Q: What does PBEsol with spin–orbit coupling give for rhombohedral Ir3Cu [R-3m]?
A: The electron-phonon interaction constant λel-ph is 0.32, the share of the total EPC constant due to the three lowest-frequency phonon branches is 31 %, the Tc is 0.00 K, the Tc^aniso is 0.00 K, the electronic specific heat coefficient γ including electron-phonon enhancement is 9.5 mJ/(K² mol of formula units) and the Fermi-level density of states g(EF) summed over spin is 0.77 per eV per atom.

Task: estimate the PBEsol result for cubic CoPd7 [Fm-3m].
Answer: electron-phonon coupling strength in the minority spin channel 0.54 and minority-spin transport electron-phonon coupling constant 0.60

Q: What does r2SCAN give for ThRuSi3 [I4mm]?
A: The electron-phonon interaction constant λel-ph is 0.37, the share of the total EPC constant due to the three lowest-frequency phonon branches is 19 %, the Tc is 0.17 K, the Tc^aniso is 0.21 K, the McMillan superconducting critical temperature is 0.21 K and the Tc (Allen-Dynes) is 0.21 K.

Q: What does r2SCAN give for Y4PSe2S [P2/m]?
A: The electron-phonon interaction constant λel-ph is 0.34, the share of the total EPC constant due to the three lowest-frequency phonon branches is 14 %, the Tc is 0.00 K, the Tc^aniso is 0.00 K, the electronic specific heat coefficient γ including electron-phonon enhancement is 8.6 mJ/(K² mol of formula units) and the Fermi-level density of states g(EF) summed over spin is 0.34 per eV per atom.

Q: What does r2SCAN give for cubic Pt7Sb [Fm-3m]?
A: The electron-phonon interaction constant λel-ph is 0.68, the share of the total EPC constant due to the three lowest-frequency phonon branches is 42 %, the Tc is 1.7 K, the Tc^aniso is 2.1 K, the McMillan superconducting critical temperature is 2.0 K and the Tc (Allen-Dynes) is 2.0 K.

Task: estimate the r2SCAN result for orthorhombic HfZnGaAl [Pmmm].
Answer: electron-phonon interaction constant λel-ph 0.21, share of the total EPC constant due to the three lowest-frequency phonon branches 30 %, Tc 0.00 K, Tc^aniso 0.00 K, electronic specific heat coefficient γ including electron-phonon enhancement 2.5 mJ/(K² mol of formula units) and Fermi-level density of states g(EF) summed over spin 0.22 per eV per atom

Task: estimate the r2SCAN result for tetragonal La2Zn7In [P-4m2].
Answer: electron-phonon interaction constant λel-ph 0.67, share of the total EPC constant due to the three lowest-frequency phonon branches 30 %, Tc 2.4 K, Tc^aniso 2.6 K, McMillan superconducting critical temperature 2.7 K and Tc (Allen-Dynes) 2.8 K

Q: What does PBEsol with spin–orbit coupling give for Rh6Sn5B2 [P-62m]?
A: The electron-phonon interaction constant λel-ph is 0.18, the share of the total EPC constant due to the three lowest-frequency phonon branches is 14 %, the Tc is 0.00 K, the Tc^aniso is 0.00 K, the electronic specific heat coefficient γ including electron-phonon enhancement is 9.5 mJ/(K² mol of formula units) and the Fermi-level density of states g(EF) summed over spin is 0.26 per eV per atom.

Q: What does r2SCAN give for tetragonal Ti3Se2 [I4/mmm]?
A: The electron-phonon interaction constant λel-ph is 0.25, the share of the total EPC constant due to the three lowest-frequency phonon branches is 32 %, the Tc is 0.00 K, the Tc^aniso is 0.00 K, the electronic specific heat coefficient γ including electron-phonon enhancement is 5.7 mJ/(K² mol of formula units) and the Fermi-level density of states g(EF) summed over spin is 0.38 per eV per atom.

Task: estimate the r2SCAN result for cubic Laves phase CaRh2.
Answer: electron-phonon interaction constant λel-ph 1.76, share of the total EPC constant due to the three lowest-frequency phonon branches 58 %, Tc 17 K, Tc^aniso 17 K, McMillan superconducting critical temperature 15 K and Tc (Allen-Dynes) 17 K
Experimentally, it has an electron–phonon coupling constant of 0.63 (polycrystal, by McMillan's formula, McMillan equation) and a superconducting temperature of 5.13 K (by magnetisation, resistivity and heat capacity).

Task: estimate the r2SCAN result for orthorhombic ThRh [Cmcm].
Answer: electron-phonon interaction constant λel-ph 0.37, share of the total EPC constant due to the three lowest-frequency phonon branches 52 %, Tc 0.00 K, Tc^aniso 0.10 K, electronic specific heat coefficient γ including electron-phonon enhancement 3.9 mJ/(K² mol of formula units) and Fermi-level density of states g(EF) summed over spin 0.61 per eV per atom
In the lab, it shows a superconducting temperature of 0.36 K (B_f).

Task: estimate the r2SCAN result for orthorhombic Nb5Ge [Cmmm].
Answer: electron-phonon interaction constant λel-ph 0.56, share of the total EPC constant due to the three lowest-frequency phonon branches 32 %, Tc 2.1 K, Tc^aniso 2.1 K, McMillan superconducting critical temperature 2.4 K and Tc (Allen-Dynes) 2.4 K